Simulation summary

[PBE] Ta2NbCo9 (P4/mmm), +0.75% uniaxial strain along [110]: DOS near E_F (about ±0.4 eV) = 1.083 states/eV per atom, strain-induced change in total energy = 0.723 meV per atom, uniaxial stress (+ tensile, − compressive) = 2.696 GPa
[r²SCAN] YScAlInN4 (No. 8), +2.4% uniaxial strain along [001], other dimensions held: strain-induced change in total energy = 5.058 meV per atom, uniaxial stress (+ tensile, − compressive) = 5.794 GPa
[PBEsol] Li2IrGa (No. 216): V/N = 13.1 Å3/atom [observed: Li2IrGa (Fm-3m): volume 13.77 Å³/atom (diffraction)]
[PBEsol] NbAl5 (No. 182) (remark: doubtful: it includes the strain energy of another functional's geometry): ΔH_f = -0.21 eV/atom
[PBEsol] Mg4MnO5 (No. 139), +1% biaxial strain in the (001) plane: magnetization M = 0.48 μ_B/atom
[PBE0] HgCd2S2Se (No. 156): calculated bandgap = 1.63 eV
[MACE-MPA-0 (machine-learned potential)] Co2Cu (No. 139) (remark: without LO-TO splitting): highest phonon wavenumber at q = 0 (without LO–TO splitting) = 222 cm-1
[AM05] TaRhCo2 (No. 123), +0.75% biaxial strain in the (100) plane: DOS near E_F (about ±0.2 eV) = 0.858 states/eV per atom, Fermi velocity averaged over the Fermi surface = 3.019 10⁵ m/s
[PBE] KSnF3 (Pm-3m): hole effective mass (harmonic mean over directions) = 0.212 m_e
[PBEsol] cinnabar-type mercury telluride: bulk modulus = 32 GPa [observed: HgTe (F-43m): bulk modulus 43.7 GPa (single crystal, 290 K, from measured single-crystal stiffnesses)]
[PBEsol] alpha-tungsten disilicide, +2% biaxial strain in the (001) plane: V/N = 13.8 Å3/atom [observed: unstrained WSi2 (I4/mmm): volume 13.48 Å³/atom (diffraction)]
[PBE] Ag3CuCl4 (No. 166): V/N = 20.7 Å3/atom